crystal  symmetry  case  method  V/N [Å³ per atom]  observed
Rh₅Sn  #65  -  PET-OMAD-S (machine-learned potential)  14.4  -
NaLi₂Ag₃C₆  #155  -  PBEsol  17.7  -
CsRb₂ReO₄  #82  -  HISS  22.2  -
NaCuC₂  #123  under uniaxial strain of +1% in the [100] direction  rev-vdW-DF2  17.2  -
NaBi₂TaO₆  #146  +1.5% (101̄0) biaxial strain  AM05  14.7  -
calcium fluoride  #62  -  optB88-vdW  12.5  CaF2 (Fm-3m): volume = 13.58 Å³/atom (diffraction)
ZrRu2Sn  Fm-3m  +1% biaxial strain in the (001) plane  MS-PBEl  16.8  -
Cd₅HgSe₄Te₂  #156  -  SevenNet-0 (machine-learned potential)  32.2  -
PbSnSSe  #10  under uniaxial strain of -1% in the [100] direction  HSE06  27.0  -
IrCu2Al  F-43m  -  LAK  13.2  -
BaTaBiO6  P312  -  r2SCAN  16.6  -
PtN₂O₂  #166  at 1 GPa  HSE06+D3  13.3  -
Mg3GeS4  I-42m  -  PBEsol  23.7  -
SrAu2Ga  R-3m  -  PET-OMAD-S (machine-learned potential)  23.0  -
NbRu₃  #166  -  r2SCAN+rVV10  14.4  -
Te2As2S  R-3m  at 4 GPa  rev-vdW-DF2  23.6  -
MgZr4Cu  P4/mmm  -  HSE06  21.5  -
SrMg₂N₂  #164  under uniaxial strain of +0.75% in the [11̄00] direction  PET-OMat-S (machine-learned potential)  14.8  -
ordered Sn₀.₁₂₅Si₀.₃₇₅Ge₀.₅  #6  -  PBEsol  23.0  -
ordered Ba₀.₅Sr₀.₅O₂  #65  +0.5% (100) biaxial strain  PBEsol  15.1  -
Ta₃AlC₂  #194  -  HSE06  13.1  volume = 13.32 Å³/atom (293 K, diffraction)
TiNb₂MoN₄  #25  -  mBEEF  10.0  -
TaS2  R-3m  -1.6% biaxial strain in the (0001) plane  LDA  18.0  unstrained TaS2 (Fmm2): volume = 35.06 Å³/atom (diffraction)
NaCaAsO₄  #82  -  SevenNet-0 (machine-learned potential)  18.4  NaCaAsO4 (Pnma): volume = 14.32 Å³/atom (173 K, diffraction)